Calculated properties

| compound | space group | case | observed | theory | remark | result |
|---|---|---|---|---|---|---|
| Al5Sb3As2 | I-4m2 | - | - | PBEsol | - | volume 26.7 A^3/atom |
| trigonal Ag$_3$CsO$_2$ | P-3m1 | - | - | PBE | doubtful | mass density 4.875 g/cm^3; length of lattice vector c 5.712 angstrom |
| hexagonal Na$_4$NCl | P-6m2 | - | - | PBE | - | cell parameter a 4.346 angstrom; mass density 1.792 g/cm^3; average nearest-neighbor distance ⟨d$_{NN}$⟩ 2.596 angstrom |
| Ga2SeS | R3m | - | - | r2SCAN+D3(BJ) | - | calculated minimum vertical band gap 1.785 eV |
| chalcopyrite magnesium silicon nitride | - | - | MgSiN2 (wurtzite-type superstructure, orthorhombic, Pna21): band gap = 5.6 eV (powder, X-ray absorption and emission spectroscopy) | HSE06@PBE | - | calculated energy band gap 4.78 eV |
| CsCl-type RuV | - | - | - | LDA | - | electronic DOS in a window of about ±0.2 eV centered on the Fermi energy 1.505 states/eV per atom; mean carrier speed at the Fermi energy 3.127 10⁵ m/s |
| SrSnTi2Se6 | P4/mmm | - | - | r2SCAN | doubtful | electronic DOS in a window of about ±0.2 eV centered on the Fermi energy 0.318 states/eV per atom |
| monoclinic ZnSn$_2$O$_3$ | C2/m | +3% biaxial strain in the (001) plane | - | HSE06@PBE | - | calculated energy band gap 1.97 eV |
| lonsdaleite-type tin | - | - | - | PBEsol | doubtful | electronic DOS in a window of about ±0.2 eV centered on the Fermi energy 0.052 states/eV per atom |
| tetragonal ZrSc$_2$PbO$_6$ | I-42m | - | - | SevenNet-l3i5 (machine-learned potential) | without LO-TO splitting | highest optical phonon frequency at Γ 708 cm^-1 |
| cubic LAO | Pm-3m | -2.25% biaxial strain in the (001) plane, other dimensions held | unstrained LaAlO3 (R-3c): band gap = 5.6 eV (single crystal, optical measurement) | PBE | - | calculated minimum vertical band gap 3.486 eV |
| tetragonal Ruddlesden–Popper La4310 | - | +0.8% biaxial strain in the (001) plane | unstrained La4Ni3O10 (Cmce): volume = 12.16 Å³/atom (diffraction) | PBEsol | - | volume 11.7 A^3/atom |
| orthorhombic TaGaCd$_2$As$_4$ | Pmm2 | - | - | PBEsol | - | lowest ω$_{opt}$(Γ) (< 0 if imaginary) 29.83 cm^-1 |
| pyrophanite (manganese titanate) | R-3 | -1.5% biaxial strain in the (0001) plane | - | PET-OMat-S (machine-learned potential) | - | strain energy 5.547 meV per atom; average in-plane normal stress (+ tensile, − compressive) -5.329 GPa |
| tetragonal IrLaRbO$_4$ | I4mm | +2% biaxial strain in the (100) plane | - | PBE | - | length of lattice vector c 13.08 angstrom; mass density 7.723 g/cm^3; average nearest-neighbor distance ⟨d$_{NN}$⟩ 2.166 angstrom; shortest Rb–X distance (X in the first shell) 2.642 angstrom; longest Rb bond length in the first coordination shell 2.955 angstrom; lattice strain Δd/d$_0$ of the (100) planes -2.339 % |
| ReVS2Se2 | P3m1 | - | - | PET-OMat-S (machine-learned potential) | doubtful: it includes the strain energy of another functional's geometry | formation enthalpy -0.48 eV per atom |
| orthorhombic ZrSi$_2$O$_6$ | C222 | on the lattice of GeSi2O6 | - | GLLB-SC | - | reciprocal of the direction-averaged inverse hole effective mass 2.592 mₑ |
| monoclinic Ni$_3$Co$_2$Fe$_5$ | P2/m | +1% uniaxial strain along [010] | - | PBEsol | - | cell parameter a 6.074 angstrom; cell length b 2.506 angstrom; length of lattice vector c 7.347 angstrom; mass density 8.799 g/cm^3; average nearest-neighbor distance ⟨d$_{NN}$⟩ 2.467 angstrom; shortest Co–X distance (X in the first shell) 2.463 angstrom |
| monoclinic SnIn$_2$Ag$_2$ | Cm | -1% biaxial strain in the (100) plane | - | PBE | - | strain energy 0.499 meV per atom; average in-plane normal stress (+ tensile, − compressive) -0.386 GPa |
| cubic AgNiMnGe | F-43m | - | - | PBE | - | total magnetic moment per atom 1.03 μB per atom |
| rhombohedral Cs$_2$FCl | R-3m | -1.2% biaxial strain in the (0001) plane | - | HSE06@PBE | - | calculated energy band gap 6.31 eV |
| YAl3O6 | C2/m | -1.2% biaxial strain in the (001) plane | - | r2SCAN | - | calculated minimum vertical band gap 5.513 eV |
| β-Pd$_3$Mg | - | - | - | r2SCAN | - | electronic DOS in a window of about ±0.2 eV centered on the Fermi energy 0.872 states/eV per atom; mean carrier speed at the Fermi energy 3.364 10⁵ m/s |
| hexagonal HfSiC$_2$ | P6$_3$mc | - | - | PBEsol | - | calculated minimum vertical band gap 1.048 eV |